Task: estimate the SevenNet-l3i5 (machine-learned potential) result for Fe5Co2Pt2Ni in P4/mmm (remark: doubtful: it relaxed to a cell whose proportions differ from the given one's by over 8%).
Answer: lowest ω_opt(Γ) (< 0 if imaginary) 35.70 cm⁻¹

Task: estimate the r2SCAN+SOC result for LaAlGe (lanthanum aluminum germanide) in I41md.
Answer: theoretical band gap 0.00 eV
Measurements on it find a band gap of 0 eV (body-centred tetragonal, LaPtSi type, metallic, no gap).

Q: What does PBE give for Cr2MoGe6 in C222 (on the lattice of MoCr2Si6) (remark: doubtful: the gap is so narrow that the bands may be crossed or inverted)?
A: The theoretical band gap is 0.12 eV.

Task: estimate the PBE result for ZnCd2MgO4 in P3m1 (remark: doubtful: the gap is so narrow that the bands may be inverted).
Answer: effective mass of electrons 0.10 m₀

Task: estimate the PBE result for a sheet of AgBiCl4 (on the lattice of NaBiCl4).
Answer: ionization energy 5.98 eV

Task: estimate the PBE result for Sn3Ge3Si4 in Imm2 (+3.6% biaxial strain in the (100) plane).
Answer: a-axis length 4.086 Å, lattice parameter b 4.325 Å, lattice parameter c 30.65 Å, density 4.208 g/cc, avg. NN distance rNN 2.549 Å and shortest Sn–neighbor distance in the first coordination shell 2.626 Å

Q: What does PBE+D3(BJ) give for TiS3 (titanium trisulphide) in P21/m?
A: The mean atomic volume is 17.8 Å³/atom.
In the lab, it shows a volume of 18.12 Å³/atom (293 K, diffraction).

Task: estimate the PBE result for CuAgCl2 in P3m1.
Answer: reciprocal of the direction-averaged inverse hole effective mass 0.837 m₀

Q: What does r2SCANh give for CaSrTi2O6 in Pmm2 (-1.5% biaxial strain in the (001) plane, other dimensions held)?
A: The theoretical band gap is 3.35 eV.

Task: estimate the PBEsol result for SnInNb6 in Pm-3.
Answer: mean atomic volume 18.2 Å³/atom

Task: estimate the PBE result for Mg4Zn3O7 in R-3m (R-3m order with 29% unlike pairs).
Answer: mean atomic volume 9.8 Å³/atom

Task: estimate the r2SCAN result for Te3MoO12 in P4/mmm.
Answer: heat of formation -1.08 eV atom⁻¹

Task: estimate the PBE result for ZrTiO4 (zirconium titanate) in P-4m2 (remark: doubtful: it includes the strain energy of another functional's geometry).
Answer: heat of formation -3.10 eV atom⁻¹
Measurements on ZrTiO4 (Pbcn) find a formation enthalpy of -2024.1 kJ/mol (298 K).

Task: estimate the PBEsol result for Lu2MgO4 in I4/mmm.
Answer: mean atomic volume 11.4 Å³/atom

Task: estimate the PBEsol result for Al2AsSb in P3m1 (-3% biaxial strain in the (0001) plane).
Answer: total energy per atom referenced to zero strain 20.67 meV/atom and average in-plane stress (tensile positive) -4.380 GPa

Task: estimate the PBEsol result for InAgBa6 in P-6m2.
Answer: mean atomic volume 40.7 Å³/atom